Simulation summary

PbSe (space group Fm-3m), at a pressure of 4 GPa by WC → B0 74 GPa [measured: PbSe (Fm-3m) at ambient pressure: bulk modulus 48.5 GPa]
wurtzite GaN, lattice fixed to that of AlN by DFT (PBE) → B0 260 GPa [measured: unstrained GaN (hexagonal, P63mc): bulk modulus 188 GPa]
FeCoNi (space group I4mm) by EAM (force field) → B0 153 GPa [measured: FeCoNi (alloy, Fm-3m): bulk modulus 177 GPa (from single-crystal sound velocities)]
BaCd3S4 (space group Pm-3m) by DFT (PBE) → B0 54 GPa
Ga4TeSeS2 (space group P3m1) by PBE+D3(BJ) → B0 32 GPa
Al2S3 (space group R-3c) by PET-OMat-S (machine-learned potential) → B0 96 GPa
ilmenite-type MgSnO3 (space group R-3) by DFT (PBEsol) → B0 151 GPa
full-Heusler LiIrGa2 by PET-OMat-S (machine-learned potential) → B0 124 GPa